Simulation summary

orthorhombic Co2Si by PBEsol -> lattice constant a 4.807 Å, lattice constant b 3.670 Å, lattice constant c 6.973 Å [measured: a = 4.906, b = 3.729, c = 7.09 Å (powder, Guinier X-ray diffraction, on the paper's own axes)]
TiRh3 (Pm-3m) by vdW-DF-cx -> lattice constant a 3.806 Å [measured: a = 3.822 Å (diffraction)]